Task: estimate the DFT-PBEsol result for hexagonal MoNb2N3 [P-6m2].
Answer: length of lattice vector a 2.911 Å and unit-cell edge length c 8.501 Å

Q: What does DFT-PBEsol give for the (001) surface of In [Im-3m] (11.4 Å film) (remark: doubtful)?
A: The DOS within ~0.2 eV of E_F is 0.536 states/eV per atom.

Q: What does DFT-PBE give for wurtzite MgTe [P63mc]?
A: The V/N is 34.5 Å³/atom.
When MgTe (P63mc) is measured, the volume is 32.42 Å³/atom (diffraction).

Q: What does DFT (LDA) give for monoclinic Sc2YLaO6 [Cm] (remark: doubtful)?
A: The hole effective mass (harmonic mean over directions) is 1.832 m₀.